Compound, Space group, Case, experiment, Theory, Remark, Formation energy [eV per atom]
tetragonal Mn3FePt4, "P4/mmm, no. 123", -, -, PBEsol, not the ground state, -0.22
rhombohedral Ca4ZnS5, "R-3m, no. 166", -, -, r2SCAN, -, -2.06
monoclinic AgAlPbS4, "C2, no. 5", -, -, PET-OMAD-S (machine-learned potential), -, -0.40
trigonal CaTiSeO6, "P312, no. 149", -, -, PBEsol, -, -2.15
orthorhombic AgGaSnSe4, "Imma, no. 74", -, -, HSE06, -, -0.42
orthorhombic CaCd, "Pnma, no. 62", -, -, LDA, doubtful: it relaxed to a cell whose proportions differ from the given one's by over 8%, -0.34
monoclinic Ag2SnSbSe4, "P2/m, no. 10", -, -, rMS-RPBEl, doubtful: it includes the strain energy of another functional's geometry, -0.14
Hf2SnS5Se, P3m1, -, -, r²SCAN+D3(BJ), -, -1.40
corundum-type V2O3, R-3c, -, formation enthalpy = -1219.4 kJ/mol (298 K), r2SCAN, -, -2.68
tetragonal LuScRh2Te2, "P-4m2, no. 115", -, -, r2SCAN, -, -1.19
tetragonal TaNbZn6, "P4/mmm, no. 123", -, -, LDA, doubtful: it includes the strain energy of another functional's geometry, -0.14
trigonal IrAg2CuAl4, "P3m1, no. 156", -, -, r²SCAN-L, -, -0.26
tetragonal SnMoS4, "I4_1md, no. 109", -, -, r2SCAN, -, -0.42
Fe3Co3Pt4, P3m1, -, -, vdW-DF2, doubtful: it includes the strain energy of another functional's geometry, 0.10
YAlB2O6, R-3, -, -, PBEsol, -, -3.02
tetragonal Sr2Ti2Sb2OF2, "I4/mmm, no. 139", -, -, r2SCAN, -, -2.47
triclinic Sr2IrBiO6, "P-1, no. 2", -, -, MACE-MPA-0 (machine-learned potential), not the ground state, -1.90
tetragonal AgIn, "P4mm, no. 99", input structure in space group P4mm, -, PBEsol+D3(BJ), doubtful: it includes the strain energy of another functional's geometry, 0.04
orthorhombic cadmium silicon diarsenide, "Ama2, no. 40", -, CdSiAs2 (I-42d): formation enthalpy = -74.5 kJ/mol, PBEsol, -, 0.00
tetragonal Al8Ge, "I4/mmm, no. 139", -, -, HSE06, -, 0.06
Ti10PdPt, C2/m, -, -, TM, -, -0.24
orthorhombic Ag3CuSn2, "Amm2, no. 38", -, -, AM05, doubtful: it includes the strain energy of another functional's geometry, 0.06
orthorhombic Fe2CoNi4, "Imm2, no. 44", -, -, HSE06, doubtful: it includes the strain energy of another functional's geometry, -0.09
orthorhombic Mg3HfTi2Cu6, "Cmmm, no. 65", -, -, HSE06, doubtful: it includes the strain energy of another functional's geometry, -0.07
cubic antiperovskite Ca3GeO, Pm-3m, -, -, r2SCAN, -, -1.74
rhombohedral Re3MoS4Te4, "R3m, no. 160", -, -, MACE-MPA-0 (machine-learned potential), -, -0.47
orthorhombic La4NbSe2S, "Fmmm, no. 69", -, -, r2SCAN, -, -1.38
tetragonal Cr8Co, "I4/mmm, no. 139", -, -, PBEsol, -, 0.07
rhombohedral SnSb3, "R-3m, no. 166", -, -, MS-PBEl, -, -0.01
tetragonal VAu, "P4/mmm, no. 123", -, -, vdW-DF-cx, doubtful: it includes the strain energy of another functional's geometry, 0.09
monoclinic C6H6BrNO, "P2_1, no. 4", -, -, SevenNet-l3i5+D3(BJ) (machine-learned potential), -, -0.20
orthorhombic dibismuth tritelluride, "Fdd2, no. 43", -, "Bi2Te3 (R-3m): formation enthalpy = -79.21 kJ/mol (powder, 298 K, EMF of concentration cells)", PET-OMat-S (machine-learned potential), doubtful: it relaxed to a cell whose proportions differ from the given one's by over 8%, -0.14